Simulation summary

Within DFT (PBEsol), Na6CSe (P-6m2) (on the lattice of Na6CTe) is found to have a theoretical electronic band gap of 0.00 eV.
KNbO3 (P4mm) (+2% uniaxial strain along [100], other dimensions held) was studied in HSE06@PBE, where its theoretical minimum direct band gap equals 4.225 eV.
Within DFT (PBE), In<sub>4</sub>Al<sub>2</sub>P<sub>3</sub>Sb<sub>3</sub> (Cm) is found to have a cell volume per atom of 28.9 A^3/atom.
CdCl2-type NiCl<sub>2</sub> (R-3m) (under 3 GPa pressure) was studied in rev-vdW-DF2, where its total magnetic moment per atom equals 0.67 μB/atom.
Within HSE06@PBE, LuTaO4 (P-4m2) (at 15 GPa) is found to have a theoretical electronic band gap of 4.46 eV.
Within rigid-ion Morse (force field), Ba<sub>2</sub>SrTi<sub>3</sub>O<sub>9</sub> (P4mm) (-2.4% (001) biaxial strain, out-of-plane dimension fixed) (remark: doubtful) is found to have a strain-induced change in total energy of 18.02 meV per atom and a direction-averaged in-plane stress σ<sub>ip</sub> (positive for tension) of -10.22 GPa.
Within r2SCAN meta-GGA, V5CN4 (R-3m) (-1% biaxial strain in the (11-20) plane) is found to have an electronic density of states near the Fermi level (within about 0.2 eV) of 0.710 states/eV per atom, a strain-induced change in total energy of 3.505 meV per atom and a direction-averaged in-plane stress σ<sub>ip</sub> (positive for tension) of -6.534 GPa.
Within DFT (PBE), Sr<sub>2</sub>HfZrO<sub>6</sub> (Amm2) is found to have a unit-cell edge length a of 8.308 Å, a unit-cell parameter b of 5.872 Å, a lattice constant c of 5.904 Å, a volumetric mass density of 6.237 g/cm^3, an avg. NN distance r<sub>NN</sub> of 2.184 Å and a minimum first-shell coordination distance d<sub>min</sub> of Zr of 2.047 Å.
β-brass (CuZn) (Pm-3m) (-1.2% biaxial strain in the (110) plane) was studied in r2SCAN meta-GGA, where its volumetric mass density equals 8.696 g/cm^3, its avg. NN distance r<sub>NN</sub> equals 2.501 Å, its minimum first-shell coordination distance d<sub>min</sub> of Cu equals 2.501 Å, its longest Cu bond length in the first coordination shell equals 2.538 Å and its lattice strain Δd/d<sub>0</sub> of the (110) planes equals 0.983 %. Measurements on unstrained CuZn (zhanghengite, Pm-3m) find a density of 8.32 g/cm³ (calculated from X-ray cell).
Within DFT (PBEsol), SrCN<sub>2</sub> (R-3m) (lattice parameters set to CaCN<sub>2</sub> values) is found to have a directionally averaged hole effective mass (harmonic mean) of 0.747 m_0.
anatase TiO2 (I41/amd) (+1% biaxial strain in the (001) plane) was studied in GFN1-xTB (tight binding) (remark: without LO-TO splitting), where its highest phonon wavenumber at q = 0 (without LO–TO splitting) equals 515 cm⁻¹. When unstrained TiO2 (anatase, I41/amd) is measured, the highest zone-centre phonon is 639 cm⁻¹ (powder, Raman).
MgZnO2 (P-4m2) (+2.4% biaxial strain in the (100) plane, other dimensions held) was studied in DFT-LDA, where its theoretical minimum direct band gap equals 1.627 eV. In experiments on MgZnO2 (alloy, P63mc), the band gap is 4.5 eV (film).
ordered HfS<sub>0.5</sub>Se<sub>1.5</sub> (P3m1) was studied in HSE06@PBE, where its theoretical minimum direct band gap equals 2.130 eV. In experiments on HfS0.5Se1.5 (alloy, P-3m1), the band gap is 1.35 eV (300 K, optical absorption edge).
TiSnS<sub>4</sub> (P2/m) (lattice parameters set to HfSnS<sub>4</sub> values) was studied in r2SCAN+rVV10, where its lowest zone-centre optic mode frequency (negative when imaginary) equals -109.0 cm⁻¹.
VAl5 (R-3c) (+2% biaxial strain in the (0001) plane) was studied in r2SCAN meta-GGA, where its electronic density of states near the Fermi level (within about 0.4 eV) equals 0.343 states/eV per atom.
rocksalt ScAs was studied in r2SCAN meta-GGA, where its DOS(E<sub>F</sub>) equals 0.107 states/eV per atom, its Voigt–Reuss–Hill shear modulus equals 61.01 GPa, its Hill-averaged Young's modulus equals 149.9 GPa, its second-order elastic constant C<sub>11</sub> equals 204.5 GPa, its second-order elastic constant C<sub>12</sub> equals 35.89 GPa and its second-order elastic constant C<sub>44</sub> equals 49.03 GPa.